First-principles data

HSE06 run on Ta5Rh (Cmmm) finished: calculated energy gap = 0.00 eV
HSE06 run on In8P4As3Sb (P3m1), neutral In_i, 48-atom cell, μ_i = μ_i(pure element) (remark: doubtful: it includes the strain energy of another functional's geometry) finished: E_f = 2.32 eV
r2SCAN run on Pb3SnSe4 (Pmn2_1), neutral V_Se (site 3 of 3), 32-atom supercell finished: avg. 1NN radial relaxation around the defect (+ outward, − inward) = -0.138 Å, maximum host-atom displacement Δr_max = 0.495 Å
HISS run on NbPdSi (Pnma), (110) face, 6.5 Å thick film finished: calculated energy gap = 0.00 eV
HSE06 run on VF3 (Pnma) finished: calculated energy gap = 2.71 eV
r2SCAN+rVV10 run on Mg6Ag5Sn (C2/m), neutral Ag vacancy (site 3 of 3), 24-atom cell finished: density of states within about 0.4 eV of the Fermi energy = 0.281 states/eV per atom
HSE06 run on CaNbO3 (Pnma) (remark: doubtful: it includes the strain energy of another functional's geometry) finished: heat of formation = -2.84 eV per atom
PBEsol run on ZrFe4Si2 (P42/mnm), (001) surface, 9.2 Å film finished: vacuum work function = 4.74 eV
HISS run on Nb3Mo3Al2C4 (P3m1), neutral C vacancy (site 4 of 4), 48-atom cell finished: density of states within about 0.4 eV of the Fermi energy = 0.368 states/eV per atom
r2SCAN run on LaGa (C2/c), Pb substituting for Ga, 1 in 14 finished: energy of substitution = -0.12 eV
HSE06 run on SrCu2Se2 (P-3m1), (11-20) face, 4.1 Å thick film finished: calculated energy gap = 2.12 eV
PBEsol run on Mg2PN3 (Cmc21), Mn substituting for Mg, 1 in 16 finished: calculated widest DOS gap near the Fermi level E_F = 1.717 eV, calculated ε(lowest unoccupied) − ε(highest occupied) = 1.717 eV [experiment: undoped Mg2PN3 (Cmc21): band gap 5.0 eV (powder, diffuse reflectance)]
PBEsol run on Ba4MgIn (P4/mmm), (110) face, 9.0 Å thick film finished: specific surface energy = 0.43 J/m2
HSE06 run on ordered Mg0.5Cd0.5Te (Pmn2_1), (110) face, 11.9 Å thick film finished: average nearest-neighbor distance = 2.757 Å, slab thickness between the outermost nuclei = 9.831 Å, closest atom–atom distance = 2.675 Å
r2SCAN run on InGa2AlP4 (P-42m), Si_Ga, substituted fraction x = 1/8 finished: lattice constant a = 5.568 Å, cell length c = 5.536 Å, average distance from the impurity site to the 4 nearest atoms = 2.291 Å, atomic volume change ΔΩ/Ω_0 = -0.569 %
r2SCAN+SOC run on LaPt2Ge (Pnma), (110) face, 7.7 Å thick film finished: density of states within about 0.2 eV of the Fermi energy = 0.445 states/eV per atom